Calculated properties

DFT-LDA gives Sr3Y2Ag2O5Se2 (I4/mmm) an electron band mass of 0.23 m_0. HSE06 hybrid DFT gives Mn6Bi3SeS2 (C2/m) a calculated electronic band gap of 0.00 eV. r2SCAN meta-GGA predicts that ordered Sc₀.₅In₀.₂₅Ga₀.₂₅N (Cmmm, no. 65) has a calculated direct gap Eg,dir of 1.032 eV. r2SCAN meta-GGA predicts that Cu₂ZnGeTe₄ (I4̄, no. 82) (+1% uniaxial strain along [100]) (remark: without LO-TO splitting) has an ω_max(Γ) of 213 cm⁻¹. HISS gives Ti3C2N (I4/mmm) a density of states within about 0.2 eV of the Fermi energy of 0.171 states/eV per atom. HSE06 hybrid DFT gives TaOsRh₂ (P4/mmm, no. 123) an enthalpy of formation of -0.57 eV/atom. r²SCAN+D3(BJ) gives chalcopyrite CuBS₂ (+3% biaxial strain in the (110) plane) a calculated electronic band gap of 2.04 eV. Experimentally, CuBS2 (I-42d) has an optical gap of 3.61 eV (at an unstated temperature, by diffuse reflectance, on a powder). TASK predicts that K₅CuSb₂ (R3̄m, no. 166) has a calculated direct gap Eg,dir of 2.615 eV.